First-principles data

Compound; Space group; Case; Method; Remark; Result; expt.
LaNi4In6; I-42m; (001) slab, 9.5 Å film; DFT (r2SCAN); -; work function 4.37 eV; -
2H-tantalum diselenide; P6_3/mmc; ruthenium on the tantalum site, 1 in 8; DFT (r2SCAN); doubtful: it includes the strain energy of another functional's geometry; substitution energy 0.60 eV; -
Au3Ag; I4/mmm; indium on the gold site (site 1 of 2), 1 in 24; mBEEF; -; density of states within about 0.4 eV of the Fermi level 0.278 states/eV per atom; -
Ca3Zn4; Immm; -; PET-MAD-S 1.6 (machine-learned potential); -; volume 24.3 Å³ per atom; -
Co2ZrSi2; I4/mmm; arsenic on the silicon site, 1 in 10; hybrid DFT (HSE06); doubtful: it includes the strain energy of another functional's geometry; substitution energy 0.51 eV; -
LaCoSb2; P4/nmm; neutral La-on-Co antisite, 32-atom cell; DFT (r2SCAN); -; "density of states within about 0.4 eV of the Fermi level 0.529 states/eV per atom; spin polarisation near the Fermi level -23.43 %; largest spin moment on one atom 1.556 μB"; -
TcBr3 (technetium tribromide); Pmmn; neutral technetium vacancy, 32-atom cell; hybrid DFT (HSE06); doubtful: the run may have ended in a false, metastable or unconverged electronic or spin state; density of states within about 0.4 eV of the Fermi level 0.564 states/eV per atom; -
delafossite ScCuO2; R-3m; Pb substituting for Sc, 1 in 13; hybrid DFT (HSE06); -; "calculated widest gap near the Fermi level 2.664 eV; net spin moment of the cell 1 μB; largest spin moment on one atom 0.243 μB"; undoped ScCuO2 (3-layer polytype, R-3m): optical gap 3.88 eV (powder, UV-vis absorption spectra)
LaNb2Al4; I4/mmm; (100) slab, 10.5 Å film; DFT (PBEsol); -; calculated band gap 0.00 eV; -
Cs2Sr2AsBi; P4mm; neutral As vacancy, 24-atom cell, from the pure elements; DFT (r2SCAN); -; formation energy 4.03 eV; -
Hf2TiSiGe; Pmc2_1; -; HISS; -; calculated band gap 0.00 eV; -
FeNi7; I4/mmm; neutral nickel vacancy (next to 2 Fe and 10 Ni), 32-atom cell, Fe-rich; DFT (PBEsol); -; formation energy 1.80 eV; -